{"compound": "ZrPtSi", "space_group": "Pnma, No. 62", "system": "+1% uniaxial strain along [001]", "method": "PBEsol", "V/N [Å3/atom]": 16, "observed": "unstrained ZrPtSi (Pnma): volume 16.17 Å³/atom (295 K, diffraction)"}
{"compound": "NiGa₂P₃", "space_group": "Cm, No. 8", "method": "LDA", "V/N [Å3/atom]": 18}
{"compound": "Ruddlesden–Popper Sr3Ti2O7", "space_group": "I4/mmm", "system": "-3% biaxial strain in the (110) plane", "method": "PBEsol", "calculated smallest valence-to-conduction band gap at the same k-point [eV]": 2.065}
{"compound": "PdPtFeTe6", "space_group": "P312", "method": "r2SCAN", "electronic density of states near the Fermi level (within about 0.2 eV) [states/eV per atom]": 0.537, "spin polarization P close to the Fermi level [%]": -42.87, "maximum local spin moment [Bohr magnetons]": 0.833}
{"compound": "GeMg₄O₅", "space_group": "I4/mmm, No. 139", "method": "PBEsol", "V/N [Å3/atom]": 10}
{"compound": "CuMoO4", "space_group": "Cmcm", "system": "+0.8% uniaxial strain along [100]", "method": "PBEsol", "V/N [Å3/atom]": 13, "observed": "unstrained CuMoO4 (P-1): volume 11.13 Å³/atom (diffraction)"}
{"compound": "Mn5CoNi", "space_group": "R3m", "system": "+2% biaxial strain in the (0001) plane", "method": "r2SCAN", "V/N [Å3/atom]": 11}
{"compound": "VSi7C8", "space_group": "P3m1", "method": "PET-OMat-S (machine-learned potential)", "minimum optical phonon frequency ω_min at the Γ point (imaginary modes negative) [cm^-1]": 85.06}